First-principles data

## Ga2Se2Te (R3m)
rVV10 results
frequency of the lowest Γ-point optical mode (negative values denote imaginary frequencies): -70.77 cm-1

## trigonal Ni2Sn3 (P-3m1)
rSCAN results
N(E) within ~0.2 eV of EF: 0.511 states/eV per atom

## rhombohedral Bi2ZnK2Rb2 (R-3m)
DFT (r2SCAN) results
theoretical band gap: 0.8 eV

## Sc6C (P-31m)
MACE-MPA-0 (machine-learned potential) results
bulk modulus B0: 47 GPa

## monoclinic ordered LiSr0.5Ca0.5MgSiN3 (C2)
MACE-MPA-0+D3(BJ) (machine-learned potential) results
average volume per atom: 12 Å³ per atom

## pyrochlore bismuth tin oxide (Fd-3m)
hybrid DFT (HSE06) results
average volume per atom: 14 Å³ per atom

## triclinic HgCdMg4Se6 (P1)
hybrid DFT (HSE06) results
theoretical direct band gap: 2.479 eV

## cubic BiSrPbSbO6 (F-43m)
DFT (LDA) results
reciprocal of the direction-averaged inverse hole effective mass: 0.666 m_e

## tetragonal Co2Mn2Y (I4/mmm)
DFT (r2SCAN) results
remark: doubtful
N(E) within ~0.4 eV of EF: 0.586 states/eV per atom
maximum site-projected spin moment: 3.436 μB

## Nb3Ru6AlNi2 (Immm)
MACE-MPA-0 (machine-learned potential) results
remark: without LO-TO splitting
ω_max(Γ): 324 cm-1

## tetragonal AlGa6Li (P4/mmm), pressurized to 10 GPa
DFT (r2SCAN) results
N(E) within ~0.2 eV of EF: 0.306 states/eV per atom

## rhombohedral Ag3SeO3F3 (R3)
DFT (PBEsol) results
remark: without LO-TO splitting
ω_max(Γ): 627 cm-1

## trigonal Cd2BaP2 (P-3m1), (11-20) in-plane biaxial strain of +1.5%
PET-OMAD-S (machine-learned potential) results
remark: without LO-TO splitting
ω_max(Γ): 246 cm-1
expt.: unstrained Cd2BaP2 (P-3m1): highest zone-centre phonon 262 cm⁻¹ (powder, Raman)

## monoclinic Zr2TiS5Se (Cm), (001) in-plane biaxial strain of -2.25%
MVS results
onset energy of strong light absorption (abs. coeff. 10/μm): 1.533 eV
reflectance (589 nm): 38.04 %
n at 589 nm: 3.611
Im(ñ) at 589 nm: 1.433
n at 193 nm: 2.073
Im(ñ) at 193 nm: 1.753

## triclinic C18H12N4 (P-1), pressurized to 1.5 GPa
HSE06+D3(BJ) results
remark: doubtful
reciprocal of the direction-averaged inverse hole effective mass: 0.583 m_e

## rhombohedral CaSbS3 (R-3)
DFT (LDA) results
reciprocal of the direction-averaged inverse hole effective mass: 1.520 m_e

## C6H2B2F2Se4 (P-1)
HSE06+D3(BJ) results
remark: doubtful
reciprocal of the direction-averaged inverse hole effective mass: 1.983 m_e

## orthorhombic Pd7Rh2 (Fmmm)
DFT (PBEsol) results
N(E) within ~0.2 eV of EF: 1.980 states/eV per atom
spin polarization near the Fermi level: -6.75 %
maximum site-projected spin moment: 0.549 μB

## monoclinic NiCo2Ru (Cm), (010) in-plane biaxial strain of +3%
PET-OMat-S (machine-learned potential) results
average volume per atom: 12 Å³ per atom

## rhombohedral cadmium thioindate (R3m)
TM results
remark: doubtful: it includes the strain energy of another functional's geometry
formation energy: -0.6 eV per atom

## trigonal CaBa2S3 (P-3m1)
PET-OMAD-S (machine-learned potential) results
c44: 37.68 GPa
Voigt-Reuss-Hill Poisson ratio ν_VRH: 0.259
aggregate compressional wave velocity VP: 4.619 km s⁻¹
isotropic aggregate VS: 2.635 km s⁻¹
Debye characteristic temperature from elastic data: 285.4 K

## monoclinic NbMo2VO8 (P2/m)
DFT (r2SCAN) results
a: 4.826 angstrom
cell parameter along the b axis: 2.798 angstrom
lattice parameter c: 9.647 angstrom
density: 5.913 g/cc
average nearest-neighbour interatomic distance: 1.959 angstrom
β (conventional cell): 90.63 °

## monoclinic ordered Zr0.25Ti0.75Se3 (Cm), uniaxial strain ∥ [100]: +1%
r2SCAN+D3(BJ) results
elastic strain energy: 0.545 meV/atom
applied uniaxial stress (σ > 0 for tension): 0.888 GPa

## monoclinic LiSeAsO (Cm)
DFT (PBEsol) results
average electron effective mass: 0.13 m_e